Formula, Symmetry, Case, experiment, Functional, Cell volume per atom [Å³/atom]
K2TaCl6, Fm-3m, -, "volume 27.72 Å³/atom (293 K, diffraction)", DFT-r2SCAN, 26.7
magnesium metasilicate, P21/c, +1% biaxial strain in the (100) plane, unstrained MgSiO3 (Pbca): volume 10.40 Å³/atom (diffraction), DFT-PBEsol, 10.7
V7Rh, I4/mmm, -1% biaxial strain in the (001) plane, -, DFT-r2SCAN, 13.1
AsIn3PSb, Pm, +1% biaxial strain in the (001) plane, -, PET-OMAD-S (machine-learned potential), 29.6